Within PBEsol, rhombohedral Rb4CdAs2 [R-3m] is found to have an elastic constant C13 of 6.80 GPa, an elastic constant C33 of 33.58 GPa, an elastic constant C44 of 4.32 GPa, a νH of 0.297, an aggregate compressional wave velocity VP of 2.592 km s⁻¹ and a transverse acoustic velocity vT in polycrystalline form of 1.393 km s⁻¹.
rhombohedral Rb2K2ZnBi2 [R-3m] was studied in N12, where its elastic constant C13 equals 3.37 GPa, its elastic constant C33 equals 27.33 GPa, its elastic constant C44 equals 2.60 GPa, its νH equals 0.290, its aggregate compressional wave velocity VP equals 2.113 km s⁻¹ and its transverse acoustic velocity vT in polycrystalline form equals 1.148 km s⁻¹.
Within r2SCAN, rhombohedral Hf2GaC [R3m] is found to have an elastic constant C13 of 67.60 GPa, an elastic constant C33 of 277.3 GPa, an elastic constant C44 of 91.16 GPa, a νH of 0.210, an aggregate compressional wave velocity VP of 5.053 km s⁻¹ and a transverse acoustic velocity vT in polycrystalline form of 3.061 km s⁻¹.
Within PBEsol, tetragonal MgPt2Ni [P4/mmm] (FM ordering) is found to have an elastic constant C13 of 147.6 GPa, an elastic constant C33 of 214.6 GPa, an elastic constant C44 of 107.6 GPa, a maximum site-projected spin moment of 0.494 μB, a νH of 0.306 and an aggregate compressional wave velocity VP of 4.537 km s⁻¹.
Within PBEsol, tetragonal ordered TiTa0.5Nb0.5NiAl5 [I4/mmm] is found to have an elastic constant C13 of 75.14 GPa, an elastic constant C33 of 221.2 GPa, an elastic constant C44 of 84.96 GPa, a maximum site-projected spin moment of 0.353 μB, a νH of 0.259 and an aggregate compressional wave velocity VP of 6.653 km s⁻¹.
rhombohedral ordered Cd0.5Mg0.5Se0.5Te0.5 [R3m] was studied in LDA, where its elastic constant C13 equals 35.59 GPa, its elastic constant C33 equals 74.91 GPa, its elastic constant C44 equals 10.83 GPa, its νH equals 0.376, its aggregate compressional wave velocity VP equals 3.749 km s⁻¹ and its transverse acoustic velocity vT in polycrystalline form equals 1.671 km s⁻¹.
Within PBEsol, tetragonal NbIr2Co [P4/mmm] is found to have an elastic constant C13 of 227.8 GPa, an elastic constant C33 of 488.1 GPa, an elastic constant C44 of 221.4 GPa, a νH of 0.251, an aggregate compressional wave velocity VP of 5.900 km s⁻¹ and a transverse acoustic velocity vT in polycrystalline form of 3.403 km s⁻¹.
Within PBEsol, tetragonal RaAgSF [P4/nmm] is found to have an elastic constant C13 of 46.98 GPa, an elastic constant C33 of 75.27 GPa, an elastic constant C44 of 32.85 GPa, a νH of 0.308, an aggregate compressional wave velocity VP of 3.539 km s⁻¹ and a transverse acoustic velocity vT in polycrystalline form of 1.863 km s⁻¹.
tetragonal Sr2Ag2CoO2Se2 [I4/mmm] was studied in r2SCAN, where its elastic constant C13 equals 45.64 GPa, its elastic constant C33 equals 88.43 GPa, its elastic constant C44 equals 34.33 GPa, its maximum site-projected spin moment equals 2.396 μB, its νH equals 0.277 and its aggregate compressional wave velocity VP equals 4.410 km s⁻¹. Measurements on it find an ordered moment of 3.7 μB (for Co, 5 K, powder neutron diffraction).
Within r²SCAN+D3(BJ), trigonal GaGeS3 [P-31m] is found to have an elastic constant C13 of 7.39 GPa, an elastic constant C33 of 35.14 GPa, an elastic constant C44 of 4.98 GPa and a νH of 0.283.
rhombohedral AuAlSe2 [R-3m] was studied in r2SCAN, where its elastic constant C13 equals 40.82 GPa, its elastic constant C33 equals 282.3 GPa, its elastic constant C44 equals 7.87 GPa and its νH equals 0.352.
KCuH3 [I4/mmm] was studied in vdW-DF2, where its elastic constant C13 equals 12.44 GPa, its elastic constant C33 equals 41.36 GPa, its elastic constant C44 equals 16.90 GPa, its νH equals 0.208, its aggregate compressional wave velocity VP equals 3.906 km s⁻¹ and its transverse acoustic velocity vT in polycrystalline form equals 2.372 km s⁻¹.
Within PBEsol, hexagonal ScS [P6_3/mmc] is found to have an elastic constant C13 of 81.71 GPa, an elastic constant C33 of 209.8 GPa, an elastic constant C44 of 93.77 GPa, a νH of 0.238, an aggregate compressional wave velocity VP of 7.415 km s⁻¹ and a transverse acoustic velocity vT in polycrystalline form of 4.347 km s⁻¹.
tetragonal MgZrN2 [I4_1/amd] was studied in PBEsol, where its elastic constant C13 equals 115.0 GPa, its elastic constant C33 equals 272.5 GPa, its elastic constant C44 equals 149.9 GPa, its νH equals 0.214, its aggregate compressional wave velocity VP equals 8.530 km s⁻¹ and its transverse acoustic velocity vT in polycrystalline form equals 5.144 km s⁻¹.
Within r2SCAN, tetragonal Al6VCrMn8 [I4/mmm] (remark: doubtful) is found to have an elastic constant C13 of 69.40 GPa, an elastic constant C33 of 115.4 GPa, an elastic constant C44 of 115.9 GPa, a maximum site-projected spin moment of 3.489 μB, a νH of 0.203 and an aggregate compressional wave velocity VP of 5.768 km s⁻¹.
Within PBEsol, tetragonal Mo8Co [I4/mmm] is found to have an elastic constant C13 of 186.7 GPa, an elastic constant C33 of 446.0 GPa, an elastic constant C44 of 108.0 GPa, a maximum site-projected spin moment of 1.579 μB, a νH of 0.321 and an aggregate compressional wave velocity VP of 6.346 km s⁻¹.